DFT results

Formula; Space group; Case; Functional; Remark; Result; measured
Cs2CoS2F; P-3m1; -; r2SCAN; without LO-TO splitting; highest zone-center phonon 335 cm⁻¹; -
ScPtGa; P-62m; -; r2SCAN+SOC; -; density of states within about 0.2 eV of the Fermi level 0.559 states/eV per atom; -
TaRu2Pt; I-4m2; -; r2SCAN; -; formation energy -0.41 eV per atom; -
ZnY3N; Pmmm; -; HSE06; without LO-TO splitting; highest zone-center phonon 421 cm⁻¹; -
Cd2Zn4S2TeSe3; C2; -; SevenNet-l3i5+D3(BJ) (machine-learned potential); -; formation energy -0.62 eV per atom; -
MoPt2Ag; P4/mmm; -; PBEsol; -; "lattice constant a 2.781 Å; lattice constant c 7.929 Å; density 16.09 g/cm³; mean distance to the nearest neighbour 2.725 Å"; -
Hg2AlBiO6; R3; -; LDA; -; density of states within about 0.2 eV of the Fermi level 0.388 states/eV per atom; -
Fr2KYBr6; Fm-3m; -; LDA+SOC; -; lowest optical phonon at the zone centre (negative if imaginary) -29.88 cm⁻¹; -
Cd2Ni3Si; R-3m; -; LDA (VWN)+SOC; -; density of states within about 0.2 eV of the Fermi level 0.403 states/eV per atom; -
GaAl2BAs4; P3m1; at the lattice parameters of GaAl2BP4; HISS+SOC; -; computed smallest direct gap 1.273 eV; -
Zr2AgIn; Cmmm; -; r2SCAN+rVV10; -; density of states within about 0.4 eV of the Fermi level 0.744 states/eV per atom; -
Ti4Ni4In2BiSb; I-4; biaxially strained by -0.5% in the (001) plane; CHGNet 0.3.0 (machine-learned potential); -; volume 17.8 Å³ per atom; -
ScCu2Si2; Fmmm; -; PBEsol; -; volume 14.3 Å³ per atom; -
SiC; Imm2; -; PBEsol+D3(BJ); -; computed band gap 0.24 eV; SiC (8-layer polytype, P63mc): band gap = 2.8 eV (optical)
Cr2S3; R-3c; -; AM05; -; largest spin moment on one atom 2.980 μB; Cr2S3 (β, R-3): ordered moment = 1.72 μB (for Cr, 4.2 K, Cr I site)
Sb2GaN2As; P3m1; at the lattice parameters of In2GaN2As; r2SCAN; -; lowest optical phonon at the zone centre (negative if imaginary) -29.47 cm⁻¹; -
Cs2RbIr3S6; Cm; -; GW (G₀W₀@r2SCAN); -; computed band gap 2.15 eV; -
TaNbNi; Ima2; -; MACE-MPA-0 (machine-learned potential); -; volume 15.9 Å³ per atom; -
ordered Mg0.5Zn0.5S0.25Te0.5Se0.25; Pm; -; r2SCAN; -; "mean electronic relative permittivity 5.708; long-wavelength refractive index (mean over directions) 2.389"; -
BaSrCuAg; F-43m; -; WC; -; lowest optical phonon at the zone centre (negative if imaginary) 49.24 cm⁻¹; -
Cs2PdTe2; Immm; -; r2SCAN; without LO-TO splitting; highest zone-center phonon 189 cm⁻¹; -
CrGa2O4; P-3m1; -; rVV10; -; volume 12.0 Å³ per atom; -
SnPtS2Se2; P3m1; -; r2SCAN+rVV10; -; computed band gap 0.72 eV; -
Sc2O2Se; P-3m1; uniaxial [0001] strain of -3%; PBEsol; -; "energy relative to the unstrained cell 7.885 meV/atom; uniaxial stress, positive in tension -5.855 GPa"; -
ordered Al0.25Sc0.25In0.5N; Cm; -; PET-OMAD-S (machine-learned potential); -; bulk modulus 196 GPa; -
ordered Hf0.75Zr0.25O2; P2/m; -; PBEsol; -; computed band gap 3.73 eV; -
Ag2HgGeS2TeSe; P1; -; HSE06; -; computed band gap 0.75 eV; -
Hf2VAu; P4/mmm; -; LDA; -; "density of states within about 0.2 eV of the Fermi level 1.132 states/eV per atom; mean Fermi velocity 3.087 10⁵ m/s"; -
Ge3C; P63mc; -; rev-vdW-DF2; -; computed band gap 0.00 eV; -
TaAu; P4/nmm; uniaxial [100] strain of +2.4%; EAM (force field); -; volume 17.8 Å³ per atom; -
AgHgAsO4; I-4; -; PBEsol+D3; -; computed smallest direct gap 0.757 eV; -
HfZnNiAl; P63mc; -; SOGGA; -; formation energy -0.47 eV per atom; -